Simulation summary

Within r2SCAN meta-GGA, Bi2ClS4Tl (C2/m, monoclinic) (at 1.5 GPa) is found to have an atomic volume of 23.6 Å³ per atom.
Cr2NiO6Sn (R3, rhombohedral) was studied in r2SCAN meta-GGA, where its atomic volume equals 10.4 Å³ per atom.
B2CaS4 (I4/m, tetragonal) was studied in DFT (PBEsol), where its atomic volume equals 17.9 Å³ per atom.
AgInTe2 (I-42d) was studied in r2SCAN meta-GGA, where its atomic volume equals 34.1 Å³ per atom. Experimentally, it has a volume of 33.02 Å³/atom (diffraction).
Within MS-PBEl, Ba2LiAg3Sn4 (P-4m2) is found to have an atomic volume of 26.6 Å³ per atom.
Co3GaTi2 (R-3m, rhombohedral) was studied in DFT (PBEsol), where its atomic volume equals 12.5 Å³ per atom.
BiPd2Te3 (P-3m1, trigonal) was studied in PET-OMat-S (machine-learned potential), where its atomic volume equals 26.2 Å³ per atom.
Within r²SCAN+D3(BJ), Bi3InSe6 (R-3m, rhombohedral) (R-3m order with 0% unlike pairs) is found to have an atomic volume of 28.1 Å³ per atom.
CaHf2Pt3 (P4/mmm, tetragonal) was studied in DFT (PBEsol), where its atomic volume equals 19.2 Å³ per atom.
Within EAM (force field), W3Pb (Pm-3n) (+1.5% biaxial strain in the (111) plane) is found to have an atomic volume of 19.2 Å³ per atom.
Within PET-OMat-S (machine-learned potential), NiPdSn2 (P2_1/m, monoclinic) is found to have an atomic volume of 18.2 Å³ per atom.
Within DFT (PBEsol), Ni3P (I-4) is found to have an atomic volume of 10.6 Å³ per atom. Experimentally, it has a volume of 10.98 Å³/atom (diffraction).